First-principles data

Crystal	Space group	Case	measured	Theory	Remark	Result
AlMe2(OiPr) adsorbed on amorphous Al2O3 with 7.2 OH per nm²	-	coverage 0.90 per nm², intact	-	r2SCAN+rVV10	one small patch, and a learned potential made the glass; the surface is metastable, as it has a lower form; a bond of the surface opens	adsorbate net charge from Bader analysis 0.01 e; ΔE_vac on adsorption -0.13 eV
SrNiSi3	I4mm	-	a = 4.193 Å (X-ray powder diffraction)	r²SCAN	-	a-axis length 4.173 Å; unit cell dimension c 9.774 Å